First-principles data

Ti3Te4 (C2/m), (110) surface, 7.1 Å film | r²SCAN (remark: doubtful: the gap is so narrow that the bands may be crossed or inverted) | computed bandgap 0.03 eV
Ga2MgSeSTe2 (P1, No. 1) | HSE12s | computed bandgap 2.55 eV
SnHgYb (P6_3mc, No. 186), (11-20) face, 9.6 Å thin film | HSEsol | computed bandgap 0.00 eV
Al2IrHf (Cmcm, No. 63), (010) face, 4.8 Å thin film | HSE06 | computed bandgap 0.00 eV
ordered Ta0.5Nb1.5C (Pmn2_1, No. 31), (100) face, 7.7 Å thin film | HSE06 | computed bandgap 0.00 eV
VRh5 (Cmmm), (010) surface, 5.6 Å film | v2-sregTM | computed bandgap 0.00 eV
Pd2NiSn4 (R-3m) | HSE06 | computed bandgap 0.00 eV
NbNO (C2/m, No. 12) | LDA | computed bandgap 1.65 eV; vs lab value: NbNO (P21/c): band gap = 2.1 eV (film)